Simulation summary

1. Ta2Nb2MoC5 (R-3m, No. 166), under biaxial strain of +1% in the (0001) plane: PET-MAD-S 1.6 (machine-learned potential) energy relative to the unstrained structure 2.332 meV atom⁻¹, average in-plane stress (σxx + σyy)/2 (tensile > 0) 3.542 GPa
2. Au (Fm-3m): PBE Debye characteristic temperature from elastic data 132.4 K [experiment: Debye temperature = 162 K (calorimetric, limit T to 0 K)]
3. TiVO4 (I-4m2, No. 119): LAK DOS near EF (about ±0.2 eV) 0.564 states/eV per atom, spin polarization near the Fermi level 100 %, highest spin moment of any atom 1.064 μ_B
4. AuCoIn2Sn6 (C2): PBE+rVV10L computed energy band gap 0.00 eV
5. Zr3GeO8 (I-42m, No. 121): TPSS (remark: doubtful: it includes the strain energy of another functional's geometry) formation energy from the elements -3.08 eV/atom
6. SrAl4 (I4/mmm), +0.8% biaxial strain in the (100) plane: LDA (remark: without LO-TO splitting) highest-frequency Γ mode without LO–TO splitting 378 1/cm
7. Pb2FeNbO6 (P4/mmm), on the lattice of Ba2FeNbO6: PBE DOS near EF (about ±0.2 eV) 0.263 states/eV per atom, spin polarization near the Fermi level -49.47 %, highest spin moment of any atom 3.515 μ_B [experiment: unstrained PbFe0.5Nb0.5O3 (alloy, rhombohedral perovskite, R3): ordered moment = 0.8 μB (polycrystal, for Fe, 77 K, neutron diffraction)]
8. FeCoB2 (Amm2, No. 38), ε_[100] = +1%, uniaxial: LDA net spin moment 0.18 Bohr magnetons per atom
9. InGaO3 (R3c): PBE volume per atom 11.5 A^3/atom [experiment: InGaO3 (P63/mmc): volume = 11.42 Å³/atom (diffraction)]
10. sulvanite-type Cu3TaSe4 (P-43m, No. 215): PBE computed energy band gap 1.61 eV [experiment: band gap = 2.35 eV (sulvanite)]
11. cubic SrTiO3 (Pm-3m), +2.25% shear strain between [110] and [001]: rigid-ion Morse (force field) min. optical phonon freq. at Γ (imag. as negative) 161.1 1/cm
12. BiVS4 (P2/m), on the lattice of BiVSe4: PBE+D3(BJ) DOS near EF (about ±0.2 eV) 0.438 states/eV per atom, spin polarization near the Fermi level 52.17 %, highest spin moment of any atom 0.365 μ_B
13. Fe5CoNi4 (C2/m, No. 12): PET-OMat-S (machine-learned potential) formation energy from the elements -0.04 eV/atom
14. GeZrSi2O8 (I-4, No. 82): HSE06@PBE computed energy band gap 3.91 eV
15. Pb2ZrNbO6 (Fm-3m): MACE-MPA-0 (machine-learned potential) (remark: without LO-TO splitting) highest-frequency Γ mode without LO–TO splitting 672 1/cm
16. TiSn4S8Se2 (P3m1, No. 156): PET-MAD-S 1.6+D3(BJ) (machine-learned potential) (remark: without LO-TO splitting) highest-frequency Γ mode without LO–TO splitting 368 1/cm